Calculated properties

compound, space group, system, functional, remark, result, measured
Ti4N4SO, "Cm, No. 8", -, AM05, -, calculated energy band gap 1.76 eV, -
CuCrO2, C2/m, "Mn substituting for Cr, 1 in 8", rSCAN, doubtful, calculated maximum bandgap in the neighbourhood of the Fermi energy 0.594 eV, undoped CuCrO2 (R-3m): band gap 3.2 eV
2H-aluminum nitride(10-10) slab, -, 10.8-Å-thick slab, revTPSS, doubtful: it includes the strain energy of another functional's geometry, γ_surf 2.26 J/m², -
In4AlAs2Sb3(11-20) slab, "R3m, No. 160", 6.8-Å-thick slab, HSEsol, -, calculated energy band gap 0.79 eV, -
Fe2Si, I4/mmm, "(001) surface, 8.8 Å film", DFT (PBEsol), -, magnetic moment 1.03 μB/atom, -
fluorite-type lead(II) fluoride, -, -, PET-MAD-S 1.6 (machine-learned potential), -, volume 17.4 Å³ per atom, volume 18.02 Å³/atom (diffraction)
Cd2MnS3 (cadmium manganese sulfide), "Imm2, No. 44", "(010) surface, 6.0-Å-thick slab", DFT (PBE), -, valence band maximum below the vacuum level 4.96 eV, -
InGaN2, P3m1, "neutral N vacancy (next to 1 Ga and 3 In), under +1.5% of biaxial strain in the (0001) plane (on the ordered crystal's own axes), 32-atom cell, from the pure elements", DFT (PBEsol), -, E_f 1.77 eV, -
FeCo3PtNi3 intermetallic, "P-4m2, No. 115", "substitutional Al impurity at the Co site (next to 4 Co, 4 Ni and 4 Pt), 1 of 12 replaced", DFT (PBEsol), -, electronic density of states near the Fermi level (within about 0.4 eV) 1.090 states/eV per atom; spin polarisation in the vicinity of the Fermi level -53.53 %; net μ_spin per cell 36.87 Bohr magnetons; maximum site-projected spin moment 2.646 Bohr magnetons, -
Cu3Au-type MnPt3(111) slab, -, 8.9-Å-thick slab, revPBE, -, magnetic moment 1.10 μB/atom, -
Ti2IrPdSi4 (titanium iridium palladium silicide), "Pm, No. 6", "neutral missing Ti atom (site 2 of 2), supercell size: 32 atoms", DFT (PBE), -, electronic density of states near the Fermi level (within about 0.4 eV) 0.470 states/eV per atom, -
hafnium disilicide, -, "film, in (110) orientation,, approx. thickness 11 Å, Zr instead of the outermost Hf", DFT (PBEsol), -, electronic density of states near the Fermi level (within about 0.2 eV) 0.361 states/eV per atom, -
YScNb2O8 (yttrium scandium niobium oxide), "P2, No. 3", -, DFT (PBEsol), -, mean electronic dielectric constant ε∞ 5.323; directionally averaged long-wavelength refractive index 2.307, -
LaY3O6 (lanthanum yttrium oxide), "P3m1, No. 156", "(11-20) surface, 7.4-Å-thick slab", DFT (PBEsol), -, calculated Eg (direct) 2.959 eV, -
ordered In0.75Ga0.25Se, -, "substitutional Sn impurity at the In site (site 3 of 3) in a sheet, x_Sn = 8.33%", DFT (PBEsol), -, thickness between the outermost atoms 5.344 Å; average bond length at the dopant site (4 nearest neighbors) 2.709 Å; relative change in area per atom 1.167 %, -
RuIr intermetallic, "P4/mmm, No. 123", "(110) surface, 7.6-Å-thick slab", DFT (r2SCAN), -, WF 5.29 eV, -
ordered NiGe0.5Si0.5(010) slab, "Pmc21, No. 26", 16.9-Å-thick slab, revPBE, doubtful: it includes the strain energy of another functional's geometry, γ_surf 1.86 J/m², -
Mg3Sb2, P-3m1, "neutral Mg vacancy (6-fold site), 30-atom cell, Sb-rich", MACE-MPA-0 (machine-learned potential), -, E_f 0.74 eV, -
4H hexagonal elemental silver(0001) slab, -, 16.3-Å-thick slab, DFT (PBEsol), -, WF 4.66 eV, "Ag (phase not stated): work function 4.26 eV (relatively uncertain value, photoemission)"
Ta2VC3 (tantalum vanadium carbide), "Immm, No. 71", -, DFT (PBEsol), -, formation energy from the elements -0.60 eV atom⁻¹, -
PdNiGe2 (palladium nickel germanide), "P21/m, No. 11", -, MACE-MPA-0 (machine-learned potential), -, arithmetic mean of the Voigt and Reuss shear moduli 42.30 GPa; Hill Young's modulus EH 113.0 GPa, -
copper(II) oxide(101) slab, "P42/mmc, No. 131", 10.1-Å-thick slab, DFT (PBEsol), -, WF 5.44 eV, CuO (C2/c): work function 5.34 eV (photoemission)
Ga3AlN3P(010) slab, "Cm, No. 8", 5.0-Å-thick slab, r2SCAN+rVV10, -, γ_surf 1.35 J/m², -
Ta2BP, R-3m, "(11-20) surface, 5.0 Å film", r2SCAN+rVV10, -, calculated energy band gap 0.00 eV, -